| Crystal | Symmetry | Method | Cell volume per atom [Å³/atom] | observed |
|---|---|---|---|---|
| Cs₂MgI₄ (cesium magnesium iodide) | Ama2, No. 40 | r2SCAN+rVV10 | 48.7 | - |
| SrCuN (strontium copper nitride) | P4₂/mmc, No. 131 | r2SCAN | 17.3 | SrCuN (Pnma): volume 17.92 Å³/atom (diffraction) |